With GGA-PBE, we obtain for cubic ReO3 (space group Pm-3m) an incompressibility of 244 GPa. When it is measured, the bulk modulus is 211 GPa (from measured elastic constants). Calculations on YIrSb (yttrium iridium antimonide) (space group Pnma) with r²SCAN yield an incompressibility of 136 GPa. Calculations on KScF4 (potassium scandium fluoride) (space group Cmcm) with r²SCAN yield an incompressibility of 43 GPa. With r²SCAN, we obtain for Li2Ti3Br8 (space group P3m1) an incompressibility of 28 GPa. With r²SCAN, we obtain for NbVC2 (niobium vanadium carbide) (space group I41/amd) an incompressibility of 287 GPa. With r²SCAN, we obtain for Ti3CuC (space group Pm-3m) an incompressibility of 167 GPa. With GGA-PBE, we obtain for Ti2NiAs2 (space group P63/mmc) an incompressibility of 134 GPa. Calculations on Co1 P1 S1 (space group P213) with GGA-PBE yield an incompressibility of 155 GPa. Calculations on LuPtAs (lutetium platinum arsenide) (space group P63/mmc) with r²SCAN yield an incompressibility of 127 GPa. With r²SCAN, we obtain for Cr2Ir3 intermetallic (space group P-3m1) (no spin) an incompressibility of 334 GPa. Calculations on BaSrPb intermetallic (space group Pnma) with r2SCAN+rVV10 yield an incompressibility of 25 GPa. Calculations on LaTiNbO6 (lanthanum titanium niobium oxide) (space group P312) with r²SCAN yield an incompressibility of 148 GPa. Calculations on ScVW2B6 (scandium vanadium tungsten boride) (space group Amm2) with r²SCAN yield an incompressibility of 290 GPa. Calculations on YPd2In (space group Fm-3m) with GGA-PBE yield an incompressibility of 103 GPa. With r²SCAN, we obtain for KCuTe2 (potassium copper telluride) (space group P4/nmm) an incompressibility of 28 GPa. Calculations on Yb2AlSi2 (space group Immm) with r²SCAN yield an incompressibility of 75 GPa. Calculations on tetragonal Mo2B (space group I4/mcm) with r²SCAN yield an incompressibility of 305 GPa. Experimentally, Mo2B (I4/mcm) has a bulk modulus of 310 GPa (powder, XRD in a diamond anvil cell to 40 GPa). With r²SCAN, we obtain for LiMg2F5 (lithium magnesium fluoride) (space group Cc) an incompressibility of 77 GPa. Calculations on KAu2 intermetallic (space group Fd-3m) (no spin) with r²SCAN yield an incompressibility of 66 GPa. Calculations on zinc-blende HgSe (space group F-43m) with r2SCAN+rVV10 yield an incompressibility of 53 GPa. Experimentally, HgSe (F-43m) has a bulk modulus of 51.6 GPa (zinc blende, high-pressure elastic constant measurement). With r2SCAN+rVV10, we obtain for Tl4TiSe4 (thallium titanium selenide) (space group P21/c) an incompressibility of 22 GPa. Calculations on stannite Cu2CdSnSe4 (space group I-42m) with r²SCAN yield an incompressibility of 60 GPa. Calculations on Mg3Pd intermetallic (space group Cmcm) with GGA-PBE yield an incompressibility of 54 GPa. Calculations on Cu2CoSnS4 (copper cobalt tin sulfide) (space group I-42m) with r²SCAN yield an incompressibility of 78 GPa. Calculations on DyReB2 (dysprosium rhenium boride) (space group Pnma) with GGA-PBE yield an incompressibility of 207 GPa. With GGA-PBE, we obtain for YOs4B4 (space group P42/nmc) an incompressibility of 275 GPa. Calculations on RbIrPb3 intermetallic (space group P63/mmc) with r2SCAN+rVV10 yield an incompressibility of 30 GPa. With GGA-PBE, we obtain for BaNdTi2O6 (barium neodymium titanium oxide) (space group P4/mmm) an incompressibility of 172 GPa. With r²SCAN, we obtain for Pt2HfIn intermetallic (space group P63/mmc) an incompressibility of 184 GPa. Calculations on SrV2O6 (space group C2/m) (no spin) with r²SCAN yield an incompressibility of 35 GPa. Calculations on MnGe2 (space group I4/mcm) with r²SCAN yield an incompressibility of 88 GPa. Calculations on Cs2In3 intermetallic (space group I4/mmm) with r²SCAN yield an incompressibility of 18 GPa.